Simulation summary

VPtSi(110) surface (F-43m), 4.1 Å slab | RPBE (remark: doubtful) | density of electronic states g(E) within roughly 0.2 eV on either side of the Fermi level: 0.686 states/eV per atom | spin polarisation in the vicinity of the Fermi level: 27.39 %
β-AlGaO$_3$ (C2/m) | DFT-PBE | calculated density: 4.611 g/cm3 | mean NN distance: 1.820 Å | lattice parameter a: 12.28 Å | cell parameter along the b axis: 3.026 Å | unit-cell edge length c: 5.765 Å | β (conventional cell): 103.3 degrees
SnGeSi10 (Cm) | DFT-PBE | calculated largest eigenvalue gap in the neighborhood of the Fermi level: 0.512 eV | calculated ε(lowest unoccupied) − ε(highest occupied): 0.512 eV
B2 IrAl(110) surface (Pm-3m), 10.6 Å slab | DFT (LDA) | density of electronic states g(E) within roughly 0.2 eV on either side of the Fermi level: 0.325 states/eV per atom
WMo$_2$S$_3$Se$_3$ (Cm), neutral Cu interstitial defect ($\mathrm{Cu_{i}}$), 27-atom simulation cell | GFN1-xTB (tight binding) (remark: doubtful: it relaxed to a cell whose proportions differ from the given one's by over 8%) | calculated largest eigenvalue gap in the neighborhood of the Fermi level: 0.871 eV | calculated ε(lowest unoccupied) − ε(highest occupied): 0.000 eV
Ta$_2$NbCN$_2$(010) surface (Amm2), 9.2 Å slab | MACE-MPA-0 (machine-learned potential) | specific surface energy: 2.51 J m⁻²
ScNbC2 (R-3m), (11-20) surface, 7.9 Å film | DFT-PBEsol | specific surface energy: 3.25 J m⁻²
ScAlN$_2$ (Cm), Al-site Ge ($\mathrm{Ge_{Al}}$) (site 3 of 3), 1 in every 9 substituted | DFT-r2SCAN | lattice parameter a: 10.06 Å | cell parameter along the b axis: 3.018 Å | unit-cell edge length c: 8.684 Å | average nearest-neighbor distance at the 6-coordinate dopant site: 2.089 Å | ΔV/V (per-atom volumes): 0.258 %
α-cristobalite silica | DFT-PBE | atomic volume: 14.9 Å³ per atom; vs measured: volume = 14.40 Å³/atom (338 K, diffraction)
Pb2Bi2Te5 (Cm), (010) surface, 12.7 Å film | DFT-PBE (remark: doubtful: it includes the strain energy of another functional's geometry) | specific surface energy: 0.11 J m⁻²
In$_2$SeS (R3m) | SevenNet-l3i5+D3(BJ) (machine-learned potential) | atomic volume: 28.3 Å³ per atom
TiPtSi (F-43m), neutral Ti-on-Pt antisite, 24-atom cell | DFT-r2SCAN | maximum local spin moment: 1.333 Bohr magnetons
bulk Janus 3R-MoSSe, freestanding sheet, 3 layers thick | PBE+D3(BJ) (remark: doubtful) | ionization potential (IP): 3.71 eV
MgHgSe$_2$(11-20) surface (R3m), 10.7 Å slab | rVV10 | ionization potential (IP): 5.74 eV
Ru$_2$GeSi, (100) thin film, ~10 Å thick, outermost Ge replaced by Pd | DFT-PBE | mean NN distance: 2.442 Å | geometric thickness (center to center of the outermost atoms): 8.505 Å | substituent–host NN distance in the slab: 2.634 Å
manganese diboride (P6/mmm) | DFT (LDA) | density of electronic states g(E) within roughly 0.4 eV on either side of the Fermi level: 0.341 states/eV per atom | maximum local spin moment: 1.995 Bohr magnetons; vs measured: ordered moment = 2.6 μB (for Mn, 77 K)